DFT results

When MgZnTe2 (#115) ((001)-plane biaxial strain: +3%, cell clamped out of plane) is calculated with PET-MAD-S 1.6 (machine-learned potential), the energy relative to the unstrained cell is 14.15 meV/atom and the mean in-plane stress, positive in tension is 2.281 GPa.
We ran PBE on W7Nb (#115) and found that its theoretical band gap is 0.00 eV.
We ran rigid-ion Morse (force field) on Sr2ZrTiO6 (#38) (remark: doubtful) and found that its volume is 13.3 Å³/atom.
When a sheet of Ta2NiS5 is calculated with PBEsol, the lattice constant a is 3.357 Å, the lattice constant b is 14.96 Å, the mean distance to the nearest neighbour is 2.328 Å and the height between the outermost atoms is 4.093 Å.
When CdHgO2 (#123) is calculated with r2SCAN, the density of states within about 0.2 eV of the Fermi level is 0.140 states/eV per atom.
We ran SevenNet-0 (machine-learned potential) on Cs2GeI6 (#225) (uniaxially strained by -2.4% along [110]) and found that its energy relative to the unstrained cell is 0.641 meV/atom and its uniaxial stress, positive in tension is -0.203 GPa.
When AlInN2 (#166) is calculated with rev-vdW-DF2, the volume is 10.7 Å³/atom.
We ran PW91 on hexagonal diamond Si (uniaxially strained by +1% along [1-100]) and found that its lowest optical phonon at the zone centre (negative if imaginary) is 103.2 cm⁻¹.
We ran PBEsol on Si6C5Ge (#8) ((010)-plane biaxial strain: -4.5%, cell clamped out of plane) and found that its theoretical band gap is 0.00 eV.
We ran WC on rock-salt HfN (#225) and found that its density of states within about 0.2 eV of the Fermi level is 0.300 states/eV per atom and its mean Fermi velocity is 11.04 10⁵ m/s.
We ran GW (G0W0 from PBEsol) on rutile GeO2 (P42/mnm) and found that its theoretical band gap is 3.67 eV. As measured, it has a band gap of 4.68 eV (rutile, 10 K, optical absorption).
We ran r2SCAN0 on GaIn3N4 (#215) and found that its theoretical band gap is 1.93 eV.
When CaLa2Ti (#164) is calculated with PET-OMAD-S (machine-learned potential), the volume is 30.5 Å³/atom.
We ran r2SCAN on Cd3Se2Te (P3m1) (+3% biaxial strain in the (0001) plane) and found that its volume is 32.0 Å³/atom.
When a 2D form of ZrTe2 is calculated with r2SCAN (remark: doubtful), the work function is 4.92 eV.
We ran PBE on HfTi3S8 (#121) and found that its hole mass (harmonic mean over directions) is 0.388 m_e.
We ran HSE06@PBE on Al2Ga2P2AsSb (#8) and found that its theoretical band gap is 1.24 eV.
We ran PET-MAD-S 1.6 (machine-learned potential) on HfZrSnSe6 (#156) (remark: doubtful: it includes the strain energy of another functional's geometry) and found that its energy of formation is -1.17 eV/atom.
When HfSiO4 (#3) is calculated with HSE06, the theoretical smallest direct gap is 6.366 eV.
We ran PBEsol on CdHgZnSe3 (#44) (uniaxially strained by -2.25% along [100]) and found that its volume is 26.1 Å³/atom.
When BaS2 (C2/c) (+3% biaxial strain in the (001) plane) is calculated with PET-OMAD-S+D3(BJ) (machine-learned potential), the energy relative to the unstrained cell is 6.733 meV/atom and the mean in-plane stress, positive in tension is 1.282 GPa.
When Sr2HfSnO6 (I4/m) is calculated with PBEsol (remark: doubtful), the hole mass (harmonic mean over directions) is 2.072 m_e.
When δ′-NbN (P63/mmc) is calculated with RPBE, the volume is 11.1 Å³/atom. As measured, it has a volume of 10.55 Å³/atom (diffraction).
When In5AlAs6 (#8) is calculated with r2SCAN, the mean electron mass is 0.03 m_e.